First-principles data

* NiCuAl4 (space group #123): DFT (PBEsol) average volume per atom 15.4 Å³ per atom
* GaAlAsSb (space group #160): PET-MAD-S 1.6 (machine-learned potential) ΔH_f -0.38 eV per atom
* CdGe2Br6 (space group #164): rSCAN calculated direct gap E_g,dir 2.534 eV
* ZrNBr (space group Pmmn), -0.8% biaxial strain in the (001) plane: r2SCAN+D3(BJ) conduction-band effective mass 0.52 m_e
* CoNiGeSi (space group #47), under 12 GPa pressure: DFT (PBEsol) average volume per atom 10.9 Å³ per atom
* zinc-blende GaAs (space group F-43m), -1% biaxial strain in the (001) plane: rev-vdW-DF2 average volume per atom 23.1 Å³ per atom [experiment: unstrained GaAs (F-43m): volume 22.59 Å³/atom (diffraction)]
* CdHgS2 (space group P3m1), +0.8% biaxial strain in the (10-10) plane: Stillinger-Weber (force field) lowest Γ-point phonon frequency excluding acoustic modes (imaginary reported as negative) 73.87 cm-1
* WRu3O8 (space group #10): revTPSS (remark: doubtful: it includes the strain energy of another functional's geometry) ΔH_f -1.19 eV per atom
* TaTiRu2 (space group #123), [110]–[001] shear strain: +1.5%: DFT (PBEsol) (remark: doubtful) average DOS within approximately ±0.2 eV of the Fermi level 0.854 states/eV per atom
* ScGe2SbTe5 (space group #156), +1% biaxial (0001) strain at constant perpendicular cell length: GLLB-SC calculated electronic band gap 0.73 eV
* Ti3Hf5C4 (space group P3m1): DFT (PBE) average volume per atom 15.0 Å³ per atom
* MoSeS (space group #164), +1.6% biaxial (0001) strain at constant perpendicular cell length: r2SCAN+D3(BJ) avg. NN distance r_NN 2.477 Å, shortest bond length from S to its first coordination sphere 2.430 Å, largest S–ligand distance in the first coordination shell 2.430 Å
* inverse spinel Cd2SnO4 (space group #74): DFT (r2SCAN) ρ_calc 6.839 g/cc, avg. NN distance r_NN 2.119 Å, lattice constant a 6.430 Å, b-axis lattice constant 6.477 Å, lattice parameter c 9.504 Å, mean radius of the first coordination shell around the cadmium site 2.269 Å
* LiCa4GaAs4 (space group #8), +2.4% strain along [001], no Poisson relaxation: HSE06@PBE calculated electronic band gap 0.80 eV
* WVSeTe3 (space group #156), biaxially strained by -1.2% in the (0001) plane: DFT (LDA) net spin moment 0.11 Bohr magnetons per atom
* TaNbN (space group #129): PET-OMAD-S (machine-learned potential) average volume per atom 12.9 Å³ per atom
* KLaHf2O6 (space group #38), under 4 GPa pressure: DFT (PBE) average volume per atom 13.7 Å³ per atom
* BAlP2 (space group #156): DFT (PBEsol) (remark: doubtful) mean electronic dielectric constant ε_∞ 10.17
* Ga2AlP3 (space group #186): HSE06@PBE calculated direct gap E_g,dir 2.439 eV
* Al3P2As (space group #8): PBE0 calculated electronic band gap 2.84 eV
* Ga6N5P (space group Cm): DFT (PBEsol) shortest bond length from N to its first coordination sphere 1.943 Å, largest N–ligand distance in the first coordination shell 2.032 Å
* Cs2LiVS4 (space group #70), +1.2% axial strain in the [010] direction: GLLB-SC conduction-band effective mass 1.85 m_e
* TiSnS4, two-dimensional (2D) nanosheet: AM05 ΔH_f -0.75 eV per atom
* V2Al (space group #136): DFT (PBE) lattice constant a 9.393 Å, lattice parameter c 4.755 Å, ρ_calc 5.101 g/cc, avg. NN distance r_NN 2.478 Å, shortest bond length from Al to its first coordination sphere 2.568 Å, largest Al–ligand distance in the first coordination shell 2.848 Å